Simulation summary

At the PBEsol level, FePt2Ni9 [P4/mmm] (+2% biaxial strain in the (110) plane) shows a density of states within about 0.4 eV of the Fermi energy of 1.291 states/eV per atom, a spin polarization near E_F of -51.90 %, a max. atomic spin moment m_s of 2.859 μ_B, an E_strained − E_unstrained of 11.62 meV atom⁻¹ and an average in-plane stress (tensile positive) of 8.294 GPa. According to PET-OMat-S (machine-learned potential), SnPbCs4Se6 [Cm, no. 8] (+3% biaxial strain in the (001) plane, other dimensions held) has an E_strained − E_unstrained of 4.869 meV atom⁻¹ and an average in-plane stress (tensile positive) of 0.545 GPa. According to PBE, W2Ag [Fmmm] (-0.75% uniaxial strain along [100]) has a theoretical bandgap energy of 0.00 eV. At the r2SCAN level, hexagonal vanadium diboride (-3% biaxial strain in the (0001) plane, other dimensions held) shows a theoretical bandgap energy of 0.00 eV. As measured, unstrained VB2 (P6/mmm) has a band gap of 0 eV (a metal, no gap). According to PBEsol, rutile manganese difluoride (+2.4% biaxial strain in the (001) plane) (remark: not the ground state; without LO-TO splitting) has a top zone-centre optical mode of 440 cm-1. Experimentally, unstrained MnF2 (P42/mnm) has a highest zone-centre phonon of 476 cm⁻¹ (polarized Raman scattering at room temperature). At the PBEsol level, ScInSi2O7 [C2/m] shows a relative energy E_rel (reference: C2 ordering) of -1.729 meV atom⁻¹. According to LDA, ordered Hf0.5Zr0.5S2 [P-3m1, no. 164] (-2.4% uniaxial strain along [1-100]) has a harmonic mean of the directional hole effective masses of 0.537 m0. According to PBEsol, Sn8AuCo [C222, no. 21] (on the lattice of PdAuSn8) has a density of states within about 0.2 eV of the Fermi energy of 0.405 states/eV per atom. According to PET-OMAD-S+D3(BJ) (machine-learned potential), Al2B4N3P3 [Amm2, no. 38] has a lowest ω_opt(Γ) (< 0 if imaginary) of -228.0 cm-1. According to HSE06@PBE, Ga2AlInS6 [Cm, no. 8] has a theoretical smallest direct gap of 2.639 eV. At the MACE-MPA-0+D3(BJ) (machine-learned potential) level, AlGa3Sb4 [P-43m] (-2.4% biaxial strain in the (110) plane) shows an E_strained − E_unstrained of 11.47 meV atom⁻¹ and an average in-plane stress (tensile positive) of -2.700 GPa. According to PBE+D3(BJ), PtIrS2Te2 [Cm, no. 8] (+1.5% biaxial strain in the (001) plane) has an atomic volume of 20.3 Å³/atom. According to SevenNet-0 (machine-learned potential), yttrium orthoaluminate [Imma, no. 74] (remark: without LO-TO splitting) has a top zone-centre optical mode of 735 cm-1. At the PBE level, a sheet of WMoS4 (+2% uniaxial strain in its plane, at right angles to a shortest lattice vector) shows a CBM effective mass of 0.37 m0. At the PBE level, ordered Hf0.5Ti0.5S2 [I4_1/amd, no. 141] shows an E_form of -1.22 eV atom⁻¹. At the PET-MAD-S 1.6 (machine-learned potential) level, AlInAsSb [R3m, no. 160] shows a C44 of 21.17 GPa, a Poisson's ratio (Voigt–Reuss–Hill average) of 0.294, a calculated Vickers hardness (empirical relation) of 3.769 GPa, a longitudinal acoustic velocity (polycrystalline average) of 4.193 km/s, a polycrystalline transverse sound velocity of 2.265 km/s and a θ_D^el of 245.3 K. At the PBE+D2 level, InCu2ScO4 [C2/m, no. 12] (remark: doubtful) shows a harmonic mean of the directional hole effective masses of 3.564 m0. According to LAK, SnGeSi6O16 [C2, no. 5] (+2% biaxial strain in the (010) plane) has a theoretical bandgap energy of 4.60 eV. At the r2SCAN level, Sn2CaBaO6 [Amm2, no. 38] shows an atomic volume of 13.6 Å³/atom. At the HSE03 level, double perovskite MoCoBa2O6 shows a max. atomic spin moment m_s of 2.731 μ_B. In experiments on MoCoBa2O6 (Fm-3m), the ordered moment is 2 μB (for Co, 4 K, neutron diffraction). According to rev-vdW-DF2, a two-dimensional (2D) nanosheet of NaSbSeTe (+1.2% uniaxial strain along a shortest lattice vector) has an E_strained − E_unstrained of 0.625 meV atom⁻¹ and a 2D uniaxial stress σ (positive in tension) of 0.803 N/m. According to PBEsol, AlGaCu2O4 [P-3m1, no. 164] (-3% biaxial strain in the (0001) plane) has a lattice parameter a of 2.824 Å, a lattice parameter c of 11.50 Å, a density of 6.018 g/cm3, a ⟨d_NN⟩ of 1.871 Å, a smallest first-neighbour distance of copper of 1.851 Å and a largest Cu–ligand distance in the first coordination shell of 1.857 Å. According to PBE, Pb5STe4 [I4/mmm] has an E_form of -0.41 eV atom⁻¹. At the PBEsol level, a sheet of PtSe2 shows a lowest ω_opt(Γ) (< 0 if imaginary) of 177.8 cm-1.